formula & symmetry & system & method & remark & result & expt. \\
\hline
BaMg2F6 & #62 & - & r2SCAN & - & modulus of rigidity 33 GPa; Young modulus 85 GPa & - \\
ordered Hg0.25Cd0.75S & #215 & - & AMSET without the carriers' screening of phonons (r2SCAN's bands fitted to HSE06's, with spin-orbit coupling) & - & Fröhlich scattering fraction for electrons in the impurity-free crystal at 600 K 95 %; AMSET peak σS² along the most favourable axis divided by σS² along the least favourable axis at equal n-type doping and 600 K 1.0; peak n-type thermoelectric power factor S²σ at 600 K along the most favorable axis, from AMSET 2.9 μW/(cm K²); n-type electrical conductivity from AMSET at a carrier density of 10¹⁹ cm⁻³ and T = 600 K 107 S/cm; electron mobility at n = 10¹⁹ cm⁻³ and 600 K (AMSET) 67 cm²/Vs & - \\
Ca3ZnO4 & #8 & - & HSE06 & - & volume 15.3 A^3/atom & - \\
Fe2MnGa & #123 & - & r2SCAN & - & volume 12.6 A^3/atom & - \\
Sb3SeS3 & #2 & - & r2SCAN+rVV10 & - & formation enthalpy -0.20 eV per atom & - \\
Cu2InGaTe4 & I-4 & - & r2SCAN+rVV10 & - & phononic thermal conductivity κph parallel to the crystallographic a axis at 300 K from the BTE at the r2SCAN level 8.69 W/m-K; lattice thermal conductivity along the b axis at 300 K (BTE, r2SCAN) 8.69 W/m-K; lattice thermal conductivity along the c axis at 300 K (BTE, r2SCAN) 8.10 W/m-K; MFP below which phonons contribute 50% of κ_lat at 300 K (r²SCAN, BTE) 153.5 nm; r2SCAN-BTE orientationally averaged lattice thermal conductivity at 300 K in the isotopically pure limit 8.62 W/m-K; proportion of heat-carrying phonon scattering due to four-phonon interactions in an r2SCAN BTE calculation at 300 K 16.3 % & - \\
Nb3P2 & Pnma & - & r2SCAN+rVV10 & - & transport spin polarization (negative if minority spins dominate) 0.00 %; r.m.s. velocity on the Fermi surface 3.28 10⁵ m/s; lowest intraband plasma frequency over all polarization directions 2.98 eV; ρλ 19.3 10⁻¹⁶ Ω m²; resistivity times electron mean free path along the axis where the product is smallest 18.2 10⁻¹⁶ Ω m²; resistivity scaling figure of merit ρ0 × λ (worst axis) 20.6 10⁻¹⁶ Ω m² & - \\
cubic pyrochlore Y2Ge2O7 & - & - & r2SCAN & - & calculated smallest valence-to-conduction band separation at the same k-point 4.19 eV & - \\
K2Nb3Cl9 & #12 & - & a calculation of effective masses (r2SCAN on HSE06's structure, without spin-orbit coupling) & - & separation ΔE between the top valence band and the next lower band at the hole band edge 0.98 eV & - \\
ordered Mg0.25Hg0.75Te & #215 & - & HSEsol & - & calculated smallest valence-to-conduction band separation at the same k-point 0.73 eV; calculated E_gap with SO coupling 0.43 eV; crystallographic density Dx 7.00 g/cm3; energy relative to competing phases 10 meV per atom & - \\
AgIn3Sb2Te2 & P-4m2 & - & HSEsol & without LO-TO splitting & highest Γ-point phonon frequency 189 cm-1 & - \\
Pd5CdSb & #123 & - & r2SCAN, harmonic & - & lowest Γ-point optical phonon frequency (r2SCAN, negative if imaginary) 90 cm-1; ω_max(Γ) (r2SCAN, no LO-TO splitting) 210 cm-1; lowest cell-doubling phonon frequency (r2SCAN, negative if imaginary) 46 cm-1; softest unstable phonon frequency calculated with the r2SCAN functional (negative, or 0 if there is none) 0 cm-1; highest phonon frequency calculated with r2SCAN 239 cm-1; mean vibrational frequency from the r²SCAN functional 129 cm-1 & - \\
InAsS4 & I-4 & - & HSEsol, of the electrons alone, at long wavelengths & - & double refraction 0.043; index of refraction 2.260 & - \\
Ba4Nb3O10 & I4/mmm & - & r2SCAN & - & phonon-limited resistivity at 300 K along the most conductive direction (r2SCAN, with any spin-orbit correction) 14.30 uOhm cm & - \\
YPd12Bi3 & P4/mmm & - & r2SCAN & - & volume 17.2 A^3/atom & - \\
Ca2SnO4 & #55 & - & HSE06 & - & calculated smallest valence-to-conduction band separation at the same k-point 4.61 eV; crystallographic density Dx 4.79 g/cm3; energy relative to competing phases -24 meV per atom & band gap 5.05 eV \\
Ba3SrNb2O9 & P63/m & - & r2SCAN & - & crystallographic density Dx 5.56 g/cm3; energy relative to competing phases -28 meV per atom; cohesive energy Ec 6.27 eV per atom & - \\
BiPtSe & P213 & - & r2SCAN & - & modulus of rigidity 36 GPa; Young modulus 97 GPa & - \\
MnFe4Ga & P-1 & (021) surface & r2SCAN & - & surface energy σ 2.04 J/m^2 & - \\
TiNiP2 & #62 & - & r2SCAN & - & modulus of rigidity 95 GPa; Young modulus 236 GPa & - \\
Y3GaO6 & #148 & temperature: 300 & r2SCAN & - & largest eigenvalue of κ_lat (r2SCAN, phonon BTE, T = 300 K) 8.77 W/m-K; r2SCAN-BTE orientationally averaged lattice thermal conductivity at 300 K in the isotopically pure limit 8.35 W/m-K; proportion of heat-carrying phonon scattering due to four-phonon interactions in an r2SCAN BTE calculation at 300 K 2.8 %; MFP below which phonons contribute 50% of κ_lat at 300 K (r²SCAN, BTE) 59.2 nm; phononic thermal conductivity κph parallel to the crystallographic a axis at 300 K from the BTE at the r2SCAN level 8.77 W/m-K; lattice thermal conductivity along the b axis at 300 K (BTE, r2SCAN) 8.77 W/m-K & - \\
LiSiS2 & #10 & - & r2SCAN & - & phononic thermal conductivity κph parallel to the crystallographic a axis at 300 K from the BTE at the r2SCAN level 1.74 W/m-K; lattice thermal conductivity along the b axis at 300 K (BTE, r2SCAN) 4.29 W/m-K; lattice thermal conductivity along the c axis at 300 K (BTE, r2SCAN) 1.21 W/m-K; MFP below which phonons contribute 50% of κ_lat at 300 K (r²SCAN, BTE) 8.0 nm; r2SCAN-BTE orientationally averaged lattice thermal conductivity at 300 K in the isotopically pure limit 2.47 W/m-K; proportion of heat-carrying phonon scattering due to four-phonon interactions in an r2SCAN BTE calculation at 300 K 26.4 % & - \\
Fe3CrV4O16 & #5 & - & r2SCAN+U, with HSE06's ε∞ & - & low-frequency dielectric constant 14.5 & - \\
Tb3As2S & #12 & - & r2SCAN+rVV10, with independent particles & - & 193 nm k value of the film 1.98; film refractive index at 193 nm 2.09 & - \\
MgAlON & #29 & - & r2SCAN & - & phononic thermal conductivity κph parallel to the crystallographic a axis at 300 K from the BTE at the r2SCAN level 71.90 W/m-K; lattice thermal conductivity along the b axis at 300 K (BTE, r2SCAN) 57.68 W/m-K; lattice thermal conductivity along the c axis at 300 K (BTE, r2SCAN) 76.83 W/m-K; MFP below which phonons contribute 50% of κ_lat at 300 K (r²SCAN, BTE) 128.3 nm; r2SCAN-BTE orientationally averaged lattice thermal conductivity at 300 K in the isotopically pure limit 73.13 W/m-K; proportion of heat-carrying phonon scattering due to four-phonon interactions in an r2SCAN BTE calculation at 300 K 3.1 % & - \\
Zr3Mn4Ge4 & Immm & - & r2SCAN, from the optical spectrum & - & plasma frequency of the Drude term 1.77 eV & - \\
CaO & #221 & - & PBE0 & without LO-TO splitting & highest Γ-point phonon frequency 149 cm-1 & CaO (Fm-3m): highest zone-centre phonon 311 cm⁻¹ \\
TlAs & P63mc & - & HSE06 & - & calculated band-gap energy 0.00 eV & - \\
Na2HfSi2O7 & P-1 & - & r2SCAN & - & modulus of rigidity 39 GPa; Young modulus 97 GPa & - \\
Li2TiV2O6 & #12 & - & r2SCAN+U & - & maximum on-site magnetic moment 1.47 μB; saturation magnetic polarisation Js 0.00 T; magnetic energy difference ΔE = E_other − EFM (lowest-energy other order) -25 meV per magnetic atom & - \\
ZrCo3Si2 & #12 & - & r2SCAN+rVV10 & - & Ep,mid/Ep,max of the three principal plasma energies 0.88; solar-weighted absorptance of a planar surface 45 %; visible light transmittance of a film 10 nm thick 22 %; localised surface plasmon Q factor (−ε1/ε2) for 633 nm light 0.00; reflectivity at 633 nm 55 %; difference in reflectivity between polarization directions at a wavelength of 633 nm 2 points & - \\
CuPN2 & #122 & - & r2SCAN & - & phononic thermal conductivity κph parallel to the crystallographic a axis at 300 K from the BTE at the r2SCAN level 14.03 W/m-K; lattice thermal conductivity along the b axis at 300 K (BTE, r2SCAN) 14.03 W/m-K; lattice thermal conductivity along the c axis at 300 K (BTE, r2SCAN) 17.11 W/m-K; MFP below which phonons contribute 50% of κ_lat at 300 K (r²SCAN, BTE) 317.2 nm; r2SCAN-BTE orientationally averaged lattice thermal conductivity at 300 K in the isotopically pure limit 15.11 W/m-K; proportion of heat-carrying phonon scattering due to four-phonon interactions in an r2SCAN BTE calculation at 300 K 18.3 % & - \\